Calculated properties

ordered ZnTe0.2Se0.8 [P3m1]
functional: hybrid DFT (HSE06)
theoretical minimum direct band gap: 1.46 eV

CdCu2S2SnTe2 [Fmm2]
functional: hybrid DFT (HSE06)
theoretical minimum direct band gap: 0.63 eV
density ρ: 5.46 g/cm^3
ΔE vs. competing phases: 47 meV/atom

NiO12P4Zn [C2/c]
functional: r2SCAN+U
theoretical minimum direct band gap: 4.92 eV

Ag4Ge2HgS7 [Cc]
functional: hybrid DFT (HSE06)
theoretical minimum direct band gap: 1.68 eV
theoretical band gap in the presence of spin-orbit coupling: 1.62 eV

AgCuHgSiTe4 [I-4]
functional: hybrid DFT (HSE06)
theoretical minimum direct band gap: 0.67 eV

ordered GaTe0.5S0.5 [P3m1]
functional: hybrid DFT (HSE06)
theoretical minimum direct band gap: 2.42 eV
theoretical band gap in the presence of spin-orbit coupling: 1.32 eV

BaZn(CO3)2 [R-3]
functional: r2SCANh
theoretical minimum direct band gap: 5.58 eV
density ρ: 4.34 g/cm^3
ΔE vs. competing phases: 25 meV/atom

SeZn
functional: r2SCAN+rVV10
theoretical minimum direct band gap: 1.88 eV
experimental value: band gap 2.82 eV

BaLa4O15Ti4 [P3c1]
functional: HSEsol
theoretical minimum direct band gap: 4.63 eV
theoretical band gap in the presence of spin-orbit coupling: 4.56 eV
density ρ: 6.35 g/cm^3
ΔE vs. competing phases: 13 meV/atom
experimental value: BaLa4O15Ti4 (P-3c1): band gap 3.85 eV (powder, diffuse reflectance onset)

PdSO3 [P21/m]
functional: hybrid DFT (HSE06)
theoretical minimum direct band gap: 2.70 eV

GaNaSe4Zn2 [I-42m]
functional: hybrid DFT (HSE06)
theoretical minimum direct band gap: 2.38 eV

chalcopyrite AlCuS2
functional: HSE06+D3
theoretical minimum direct band gap: 3.13 eV
density ρ: 3.58 g/cm^3
ΔE vs. competing phases: -50 meV/atom
experimental value: band gap 3.5 eV (chalcopyrite), density 3.47 g/cm³ (chalcopyrite)

CMgN2 [R-3m]
functional: HSE06+D3
theoretical minimum direct band gap: 5.98 eV
density ρ: 2.52 g/cm^3

CuS3SrY [Pnma]
functional: hybrid DFT (HSE06)
theoretical minimum direct band gap: 2.23 eV

FeGaMgO4 [Imma]
functional: hybrid DFT (HSE06)
theoretical minimum direct band gap: 3.64 eV
theoretical band gap in the presence of spin-orbit coupling: 3.64 eV

Ag2SSe2Sn [Cmc21]
functional: hybrid DFT (HSE06)
theoretical minimum direct band gap: 0.87 eV
theoretical band gap in the presence of spin-orbit coupling: 0.80 eV